formula & space group & case & functional & result & experiment \\
\hline
NiAu5 & No. 10 & - & BEEF-vdW & electronic DOS in a window of about ±0.2 eV centered on the Fermi energy 0.442 states/eV per atom & - \\
γ-magnesium hydride & No. 60 & - & PBEsol & θD from elastic constants 721.6 K & - \\
KS3 & No. 5 & - & HSE06 & computed band gap 2.7 eV & - \\
CaWMnP2 & I-4m2 & - & optB86b-vdW & net spin moment 0.4 Bohr magnetons per atom & - \\
Ti2MnPt2CuIn2 & No. 115 & - & r²SCAN & net spin moment 0.5 Bohr magnetons per atom & - \\
CuInSe2 & Ima2 & Ima2 order & PET-OMat-S (machine-learned potential) & polycrystalline transverse sound velocity 1.912 km/s; θD from elastic constants 217.2 K & CuInSe2 (chalcopyrite, I-42d): Debye temperature = 221.9 K; CuInSe2 (diamond-like, I-42d): transverse speed of sound = 2.1 km/s (literature experiment) \\
MgAg2ZrSe4 & No. 82 & constrained to the MgAg2TiSe4 lattice & HSE12s & computed band gap 2.6 eV & - \\
HfZrTaS6 & No. 156 & at 1 gigapascals & HSE06+D3(BJ) & electronic DOS in a window of about ±0.2 eV centered on the Fermi energy 0.206 states/eV per atom & - \\